First-principles data

When VTa4C5 (space group R-3m) is calculated with PET-OMAD-S (machine-learned potential) (remark: without LO-TO splitting), the highest zone-center phonon is 691 cm⁻¹.

When a nanosheet of Sb2SeTe2 is calculated with DFT (PBEsol) (remark: without LO-TO splitting), the highest zone-center phonon is 186 cm⁻¹.

When Pt2ThGe2 (space group P4/nmm) is calculated with PET-OMat-S (machine-learned potential) (remark: without LO-TO splitting), the highest zone-center phonon is 243 cm⁻¹.

We ran vdW-DF-C09 on CdPbSSe (space group R3m) (remark: without LO-TO splitting) and found that its highest zone-center phonon is 213 cm⁻¹.

When NaK2Cl3 (space group P-3m1) is calculated with DFT (PBEsol) (remark: without LO-TO splitting), the highest zone-center phonon is 202 cm⁻¹.

When PbSi3C4 (space group P3m1) is calculated with DFT (PBEsol) (remark: without LO-TO splitting), the highest zone-center phonon is 904 cm⁻¹.

As measured, CeO2 (Fm-3m) has a highest zone-centre phonon of 464 cm⁻¹ (cubic fluorite, ceramic, 300 K, Raman scattering). We ran PET-OMat-S (machine-learned potential) on ceria (CeO2) (space group Fm-3m) (remark: without LO-TO splitting) and found that its highest zone-center phonon is 416 cm⁻¹.

We ran DFT (PBEsol) on MgCdZnO3 (space group P3m1) (+1% biaxial strain in the (0001) plane) (remark: without LO-TO splitting) and found that its highest zone-center phonon is 598 cm⁻¹.

We ran DFT (PBEsol) on ordered Zn0.5Cd0.5Te (space group P-4m2) (remark: without LO-TO splitting) and found that its highest zone-center phonon is 173 cm⁻¹.

When a nanosheet of SnSe2 (on the lattice of SnS2) is calculated with rev-vdW-DF2 (remark: without LO-TO splitting), the highest zone-center phonon is 264 cm⁻¹.

When HgS2 (space group Pa-3) is calculated with DFT (PBE) (remark: without LO-TO splitting), the highest zone-center phonon is 471 cm⁻¹.

We ran PET-MAD-S 1.6+D3(BJ) (machine-learned potential) on SnSSe (space group C2/m) (remark: without LO-TO splitting) and found that its highest zone-center phonon is 317 cm⁻¹.

We ran DFT (PBE) on WNb (space group Pm-3m) (at 4 GPa) (remark: without LO-TO splitting) and found that its highest zone-center phonon is 235 cm⁻¹.

We ran PET-OMat-S (machine-learned potential) on a nanosheet of ordered GaTe0.5Se0.5 (remark: without LO-TO splitting) and found that its highest zone-center phonon is 277 cm⁻¹.

When ordered Hf0.5Zr0.5SSe (space group P-3m1) (+3% uniaxial strain along [1-100]) is calculated with MACE-MPA-0+D3(BJ) (machine-learned potential) (remark: without LO-TO splitting), the highest zone-center phonon is 305 cm⁻¹.

We ran rigid-ion Morse (force field) on Sn2AlLiO6 (space group P4/mmm) (remark: without LO-TO splitting) and found that its highest zone-center phonon is 875 cm⁻¹.